First-principles data

When IrRuInBa3O9 (space group P6_3mc, #186) is calculated with r2SCAN (remark: without LO-TO splitting), the maximum zone-center phonon frequency (no LO-TO splitting) is 775 cm-1.
We ran r2SCAN+U on GaNiLa2O6 (space group C2/m, #12) (remark: has imaginary modes; without LO-TO splitting) and found that its maximum zone-center phonon frequency (no LO-TO splitting) is 680 cm-1.
When Tl3BSe3 (space group P21/m) is calculated with r2SCAN+rVV10 (remark: without LO-TO splitting), the maximum zone-center phonon frequency (no LO-TO splitting) is 725 cm-1.
When Al2GeTe4 (space group I-4, #82) is calculated with r2SCAN+rVV10 (remark: without LO-TO splitting), the maximum zone-center phonon frequency (no LO-TO splitting) is 316 cm-1.
When InLaOSe2 (space group P4/nmm, #129) is calculated with r2SCAN (remark: has imaginary modes; without LO-TO splitting), the maximum zone-center phonon frequency (no LO-TO splitting) is 460 cm-1.
We ran r2SCAN on K2PdF6 (space group P-3m1) (remark: without LO-TO splitting) and found that its maximum zone-center phonon frequency (no LO-TO splitting) is 591 cm-1.
We ran r2SCAN on Ti2ZrSr3O9 (space group P-3m1, #164) (remark: has imaginary modes; without LO-TO splitting) and found that its maximum zone-center phonon frequency (no LO-TO splitting) is 853 cm-1.
When IrGaFeO6 (space group P-31c, #163) is calculated with r2SCAN+U (remark: without LO-TO splitting), the maximum zone-center phonon frequency (no LO-TO splitting) is 725 cm-1.
When 6H-AlCaSi is calculated with r2SCAN (remark: without LO-TO splitting), the maximum zone-center phonon frequency (no LO-TO splitting) is 457 cm-1.
We ran r2SCAN+rVV10 on Bi2Sn2Te5 (space group P-3m1) (remark: without LO-TO splitting) and found that its maximum zone-center phonon frequency (no LO-TO splitting) is 142 cm-1.
When Ba3Sc4O9 (space group R-3) is calculated with r2SCAN (remark: without LO-TO splitting), the maximum zone-center phonon frequency (no LO-TO splitting) is 724 cm-1.
When Gd3Si2S8Br (space group C2/c, #15) is calculated with r2SCAN (remark: has imaginary modes; without LO-TO splitting), the maximum zone-center phonon frequency (no LO-TO splitting) is 572 cm-1.
We ran r2SCAN on K2ZnSe2O6 (space group R-3m, #166) (remark: without LO-TO splitting) and found that its maximum zone-center phonon frequency (no LO-TO splitting) is 821 cm-1.
We ran r2SCAN+rVV10 on AgZnTe2 (space group I-42d) (remark: without LO-TO splitting) and found that its maximum zone-center phonon frequency (no LO-TO splitting) is 183 cm-1.
When AlZnPSe (space group R3m, #160) is calculated with r2SCAN (remark: without LO-TO splitting), the maximum zone-center phonon frequency (no LO-TO splitting) is 436 cm-1.
We ran r2SCAN+rVV10 on Mo3Se4S2 (space group P3m1) (remark: without LO-TO splitting) and found that its maximum zone-center phonon frequency (no LO-TO splitting) is 457 cm-1.
When CdCs4Sb2Cl12 (space group R-3m, #166) is calculated with r2SCAN+rVV10 (remark: without LO-TO splitting), the maximum zone-center phonon frequency (no LO-TO splitting) is 304 cm-1.
When diindium trisulfide (space group Cmc2_1, #36) is calculated with r2SCAN+rVV10 (remark: without LO-TO splitting), the maximum zone-center phonon frequency (no LO-TO splitting) is 360 cm-1. In the lab, In2S3 (tetragonal defect spinel, I41/amd) shows a highest zone-centre phonon of 367 cm⁻¹ (Raman scattering).
We ran r2SCAN on Gd4Al4O11 (space group Pm) (remark: without LO-TO splitting) and found that its maximum zone-center phonon frequency (no LO-TO splitting) is 740 cm-1.
When Dy4Na5Si4O16F (space group I-4, #82) is calculated with r2SCAN (remark: without LO-TO splitting), the maximum zone-center phonon frequency (no LO-TO splitting) is 978 cm-1.
We ran r2SCAN on AgGeSbO5 (space group C2/c) (remark: without LO-TO splitting) and found that its maximum zone-center phonon frequency (no LO-TO splitting) is 864 cm-1.
When Sr3Ca5Te8 (space group R-3m) is calculated with r2SCAN+rVV10 (remark: without LO-TO splitting), the maximum zone-center phonon frequency (no LO-TO splitting) is 205 cm-1.
We ran r2SCAN on HfAg2S3 (space group Cmce, #64) (remark: without LO-TO splitting) and found that its maximum zone-center phonon frequency (no LO-TO splitting) is 340 cm-1.
When SrGa4O7 (space group Pmn21) is calculated with r2SCAN (remark: without LO-TO splitting), the maximum zone-center phonon frequency (no LO-TO splitting) is 786 cm-1.
We ran r2SCAN+U+rVV10 on CoSeO3·H2O (space group P2_1/c, #14) (remark: without LO-TO splitting) and found that its maximum zone-center phonon frequency (no LO-TO splitting) is 3592 cm-1.
When Ta6BaO16 (space group Amm2, #38) is calculated with r2SCAN (remark: has imaginary modes; without LO-TO splitting), the maximum zone-center phonon frequency (no LO-TO splitting) is 895 cm-1.
When RhCaF6 (space group R-3, #148) is calculated with r2SCAN (remark: without LO-TO splitting), the maximum zone-center phonon frequency (no LO-TO splitting) is 612 cm-1.
We ran r2SCAN on NaAgZr2F11 (space group P-1) (remark: without LO-TO splitting) and found that its maximum zone-center phonon frequency (no LO-TO splitting) is 616 cm-1.
When RuP3 (space group P-1, #2) is calculated with r2SCAN (remark: without LO-TO splitting), the maximum zone-center phonon frequency (no LO-TO splitting) is 525 cm-1.
We ran r2SCAN on zircon-type terbium orthoarsenate (remark: without LO-TO splitting) and found that its maximum zone-center phonon frequency (no LO-TO splitting) is 887 cm-1. When TbAsO4 (I41/amd) is measured, the highest zone-centre phonon is 888 cm⁻¹ (polarised Raman).
We ran r2SCAN on Mn3K2S4 (space group P2/c, #13) (remark: without LO-TO splitting) and found that its maximum zone-center phonon frequency (no LO-TO splitting) is 325 cm-1.
We ran r2SCAN+rVV10 on MnRuSe2 (space group P-4m2) (remark: without LO-TO splitting) and found that its maximum zone-center phonon frequency (no LO-TO splitting) is 282 cm-1.